{"compound": "tetragonal RuPt", "space_group": "P4/nmm", "method": "PET-OMAD-S (machine-learned potential)", "atomic volume [Å^3/atom]": 14.2}
{"compound": "orthorhombic Zr2Ni2Sn", "space_group": "Cmmm", "method": "r²SCAN", "atomic volume [Å^3/atom]": 17.6, "lab value": "Zr2Ni2Sn (P4/mbm): volume 17.05 Å³/atom (diffraction)"}
{"compound": "orthorhombic RuNiGaSi", "space_group": "Pmmm", "method": "r2SCAN+rVV10", "atomic volume [Å^3/atom]": 12.2}
{"compound": "tetragonal Ti2Rh", "space_group": "I4/mmm", "system": "-3.6% (001) biaxial strain", "method": "SG4", "atomic volume [Å^3/atom]": 14.4}
{"compound": "orthorhombic arsenic trisulfide (As2S3)", "space_group": "Pmn21", "method": "HSE06+D3(BJ)", "atomic volume [Å^3/atom]": 24.5, "lab value": "As2S3 (P21/c): volume 23.38 Å³/atom (diffraction)"}
{"compound": "orthorhombic NbPS", "space_group": "Immm", "method": "r²SCAN", "atomic volume [Å^3/atom]": 16.3, "lab value": "volume 16.08 Å³/atom (diffraction)"}
{"compound": "tetragonal hafnium oxide", "system": "-1.2% (100) biaxial strain", "method": "GGA-PBEsol", "atomic volume [Å^3/atom]": 10.8, "lab value": "unstrained HfO2 (P21/c): volume 11.53 Å³/atom (diffraction)"}
{"compound": "CdZrCu4", "space_group": "F-43m", "method": "WC", "atomic volume [Å^3/atom]": 14.1}